Calculated properties

Q: What does HISS+SOC give for AgScS₂ (space group P3m1)?
A: The volume is 21.0 Å³/atom.

Task: estimate the r2SCAN+SOC result for Al₂In₂NSb₃ (space group Pmm2).
Answer: volume 25.8 Å³/atom

Q: What does PBEsol give for ScAsO4 (space group I41/a)?
A: The volume is 10.3 Å³/atom.

Task: estimate the HISS result for Al₂CuAgTe₄ (space group I4̄2m).
Answer: volume 28.9 Å³/atom

Task: estimate the PBEsol result for Al₅PtTaTi (space group Pmm2).
Answer: volume 15.5 Å³/atom

Q: What does PBEsol give for TmBi2O4Br (space group P4/mmm)?
A: The volume is 16.8 Å³/atom.
As measured, TmBi2O4Br (P4/mmm) has a volume of 16.95 Å³/atom (diffraction).

Q: What does PBEsol give for CaRhAl5 (space group P4/mmm)?
A: The volume is 17.9 Å³/atom.

Q: What does PET-OMat-S (machine-learned potential) give for ordered SnS₀.₄Se₀.₆ (space group Immm)?
A: The volume is 26.7 Å³/atom.

Task: estimate the HSE06 result for AlRu₂Sc₃ (space group P4/mmm).
Answer: volume 17.3 Å³/atom

Task: estimate the HSE06 result for Pd₂La₂PAsO₂ (space group P4mm).
Answer: volume 18.2 Å³/atom

Q: What does HISS give for InPd₂La (space group R3̄m)?
A: The volume is 22.4 Å³/atom.
Measurements on InPd2La (P63/mmc) find a volume of 21.84 Å³/atom (293 K, diffraction).

Q: What does r²SCAN give for ordered Si₀.₄₃₇₅Ge₀.₅₆₂₅ (space group P3m1) (+1.6% [0001] uniaxial strain)?
A: The volume is 21.8 Å³/atom.

Q: What does PBEsol give for PtMgSrGe₂ (space group I4̄m2)?
A: The volume is 20.1 Å³/atom.

Q: What does PBEsol give for PdV₆Sb (space group Pm3̄)?
A: The volume is 14.0 Å³/atom.

Task: estimate the HSEsol+SOC result for SnPbSSe (space group P2/m) (under biaxial strain of -0.8% in the (010) plane).
Answer: volume 25.4 Å³/atom

Q: What does r²SCAN give for InRbI₂ (space group C2/c)?
A: The volume is 47.2 Å³/atom.

Task: estimate the PBEsol result for LiAuTiMg (space group F4̄3m).
Answer: volume 15.9 Å³/atom

Task: estimate the PET-OMAD-S (machine-learned potential) result for Cu2Pt3 (space group P-3m1).
Answer: volume 14.6 Å³/atom

Q: What does MACE-MPA-0+D3(BJ) (machine-learned potential) give for MgCd3SeTe3 (space group Cm)?
A: The volume is 33.0 Å³/atom.

Q: What does r²SCAN give for TiNbGe (space group Pmm2)?
A: The volume is 16.6 Å³/atom.

Q: What does LDA give for AlCuSeS (space group Cc)?
A: The volume is 19.1 Å³/atom.

Q: What does r²SCAN give for Ag₃B (space group P6₃22)?
A: The volume is 15.5 Å³/atom.

Task: estimate the MACE-MPA-0 (machine-learned potential) result for ordered Ga₀.₅Al₀.₅P₀.₃₇₅As₀.₆₂₅ (space group Cm).
Answer: volume 22.4 Å³/atom

Task: estimate the r2SCAN+D3(BJ) result for ZnGa₃Ca₂ (space group Cm).
Answer: volume 20.3 Å³/atom